Calculated properties

Co2Sn3 (space group C2/m)
functional: DFT-r2SCAN
electronic DOS in a window of about ±0.4 eV centered on the Fermi energy: 0.601 states/eV per atom
relative energy vs. the P63/mmc polymorph: 102.3 meV per atom

NiAgBi4 (space group P4/mmm), on the lattice of NiAgIn4
functional: DFT-PBEsol
computed band gap Eg: 0.00 eV

HgMnF6 (space group C2/m)
functional: rev-vdW-DF2
mean atomic volume: 12.9 A^3/atom

ordered Mg0.375Cd0.625S (space group R3m)
functional: DFT-r2SCAN
lattice parameter along the a axis: 4.100 angstrom
cell parameter along the c axis: 80.31 angstrom
crystal density: 3.799 g/cm3
average nearest-neighbor distance: 2.489 angstrom

CoPdSi2 (space group P4mm)
functional: DFT-PBEsol
E_f: -0.52 eV per atom

Fe2Co3PdNi2 (space group Cmmm)
functional: DFT (LDA)
mean atomic volume: 10.8 A^3/atom

Sc2O3 (space group Pbca), +1.2% biaxial strain in the (100) plane
functional: DFT-HSE06
longest O–X distance (X = first-shell neighbor): 2.237 angstrom
out-of-plane strain normal to (100): -0.904 %

La2NiZnO6 (space group C2/m)
functional: PET-OMat-S (machine-learned potential)
mean atomic volume: 11.9 A^3/atom

SiGe3N4O2 (space group P1), +1.5% biaxial strain in the (001) plane
functional: DFT-HSE06
computed band gap Eg: 4.83 eV

Ti2NbGe2 (space group P4/mbm)
functional: DFT-HSE06
electronic DOS in a window of about ±0.2 eV centered on the Fermi energy: 0.365 states/eV per atom

γ-Si3N4 (space group Fd-3m), -1.6% uniaxial strain along [110]
functional: DFT-PBEsol
E_strained − E_unstrained: 4.370 meV per atom
longitudinal stress in uniaxial tension (+) or compression (−): -10.46 GPa

scrutinyite (PbO2), -0.8% uniaxial strain along [001]
functional: DFT-PBEsol
mean atomic volume: 13.7 A^3/atom
observed: unstrained PbO2 (Pbcn): volume 13.49 Å³/atom (diffraction)